{"compound": "Au1 In1 Ti1", "space_group": "F-43m, cubic", "method": "SCAN", "computed Eg [eV]": 0.65}
{"compound": "Ga3 In1 P2 Sb2", "space_group": "C2, monoclinic", "method": "PET-OMat-S (machine-learned potential)", "modulus of rigidity (Hill average) [GPa]": 33.17, "VRH-averaged elastic modulus E [GPa]": 82.57, "highest phonon frequency at q = 0 for the cell used in the calculation [cm⁻¹]": 329.2, "E_mix (ref. In2PSb and Ga2PSb, both I-42d) [meV per atom]": 8.741, "ν_VRH": 0.245, "Vickers hardness (empirical model) [GPa]": 5.009}
{"compound": "Ba4 Lu1 O10 Y3", "space_group": "Cm, monoclinic", "system": "(010) biaxial strain, ε = -3%", "method": "r2SCAN", "static εr": 16.1}
{"compound": "Ta2Si", "space_group": "P-3m1", "system": "-3% biaxial strain in the (10-10) plane", "method": "r2SCAN", "unit-cell edge length c [Å]": 5.268, "ρ_calc [g/cc]": 12.52, "mean NN distance [Å]": 2.514, "smallest first-neighbour distance of tantalum [Å]": 2.514, "longest Ta bond length in the first coordination shell [Å]": 2.851, "strain perpendicular to the (10-10) plane [%]": 4.651, "experiment": "unstrained Ta2Si (C16, I4/mcm): density 13.5 g/cm³"}
{"compound": "NbW5", "space_group": "P-3m1", "method": "PBEsol", "V/N [Å^3/atom]": 15.9}
{"compound": "Ag2 Au1 In1", "space_group": "Pmmm, orthorhombic", "method": "PBEsol", "lowest optical phonon frequency at Γ (imaginary shown as negative) [cm⁻¹]": 76.08, "ρph(300 K) in the ab plane [μΩ-cm]": 5.655, "phonon-induced electrical resistivity in the c direction at 300 K [μΩ-cm]": 6.409, "electron-phonon interaction constant lambda": 0.344, "mean free path le of conduction electrons at 300 K [nm]": 16.22}
{"compound": "dolomite-type BaB2SnO6", "system": "(0001) biaxial strain, ε = -0.5%", "method": "r2SCAN+SOC", "computed minimum direct band gap [eV]": 4.881}
{"compound": "Cu1 Mo1 Zr2", "space_group": "P4/mmm, tetragonal", "method": "r2SCAN", "lowest optical phonon frequency at Γ (imaginary shown as negative) [cm⁻¹]": 96.22}
{"compound": "silicon ditelluride", "space_group": "Ibam, orthorhombic", "system": "(001) biaxial strain, ε = -0.75%", "method": "rVV10", "lowest optical phonon frequency at Γ (imaginary shown as negative) [cm⁻¹]": 48.75}
{"compound": "Al2 S2 Se2 Sr1", "space_group": "Cccm, orthorhombic", "method": "HSE06", "computed Eg [eV]": 4.36}
{"compound": "B1 aluminum monophosphide", "method": "TASK", "average DOS within approximately ±0.2 eV of the Fermi level [states/eV per atom]": 0.186, "avg. Fermi velocity vF [10⁵ m/s]": 5.521}
{"compound": "Au1 H1 Te1", "space_group": "P-1, triclinic", "method": "RPA@r2SCAN", "formation enthalpy [eV/atom]": 0.04}
{"compound": "alpha-trisilicon tetranitride", "system": "(11-20) biaxial strain, ε = +1.5%", "method": "PBEsol", "remark": "without LO-TO splitting", "highest optical phonon frequency at Γ [cm⁻¹]": 993, "experiment": "unstrained Si3N4 (P31c): highest zone-centre phonon 1034 cm⁻¹ (powder, Raman spectroscopy at room temperature)"}
{"compound": "Al3Bi2SbO6", "space_group": "C2/m", "method": "r2SCAN", "formation enthalpy [eV/atom]": -2.04}
{"compound": "Nb4 S3 Se5", "space_group": "P3m1, trigonal", "system": "uniaxial strain ε = +1.2% along [1-100]", "method": "v2-sregTM", "average DOS within approximately ±0.4 eV of the Fermi level [states/eV per atom]": 0.724}
{"compound": "Mg2PbS3", "space_group": "P-3m1", "system": "-1% biaxial strain in the (0001) plane", "method": "PBEsol", "remark": "without LO-TO splitting", "highest optical phonon frequency at Γ [cm⁻¹]": 350}
{"compound": "B2 Nb1 O6 Rb1", "space_group": "R-3, rhombohedral", "method": "r2SCAN", "lowest optical phonon frequency at Γ (imaginary shown as negative) [cm⁻¹]": 46.72, "average ε∞": 3.429, "zero-frequency electronic refractive index (directional average)": 1.852, "optical birefringence (extraordinary minus ordinary)": -0.316, "experiment": "B2 Nb1 O6 Rb1 (phase not stated): refractive index 1.757 (at 589 nm, least principal value)"}
{"compound": "Rh2 Ru4 Ta1 W1", "space_group": "P4/mmm, tetragonal", "method": "LAK", "average DOS within approximately ±0.2 eV of the Fermi level [states/eV per atom]": 0.777}
{"compound": "β-zirconium monosilicide", "space_group": "Cmcm, orthorhombic", "system": "(010) biaxial strain, ε = +2%", "method": "MACE-MPA-0 (machine-learned potential)", "lowest optical phonon frequency at Γ (imaginary shown as negative) [cm⁻¹]": 118.7}
{"compound": "Bi2 O2 Sr2 Te3", "space_group": "C2/m, monoclinic", "method": "HSE06", "computed minimum direct band gap [eV]": 1.653, "modulus of rigidity (Hill average) [GPa]": 13.18, "VRH-averaged elastic modulus E [GPa]": 34.47, "ν_VRH": 0.307, "longitudinal acoustic velocity (polycrystalline average) [km/s]": 2.698, "polycrystalline transverse sound velocity [km/s]": 1.423}
{"compound": "Al6 O12 W1", "space_group": "R-3, rhombohedral", "method": "r2SCAN", "lowest optical phonon frequency at Γ (imaginary shown as negative) [cm⁻¹]": 191.2}
{"compound": "Ba1 N8 O1 Si6", "space_group": "Imm2, orthorhombic", "system": "(001) biaxial strain, ε = -1.2%", "method": "PBEsol", "V/N [Å^3/atom]": 11.7}
{"compound": "MnAu4", "space_group": "I4/m", "method": "PBEsol", "net magnetic moment μ [μB per atom]": 0.81, "experiment": "saturation moment per atom 0.83 μB (macroscopic magnetization)"}
{"compound": "Al2 Cd2 Te6 Zn1", "space_group": "P1, triclinic", "method": "PET-MAD-S 1.6 (machine-learned potential)", "V/N [Å^3/atom]": 32.9}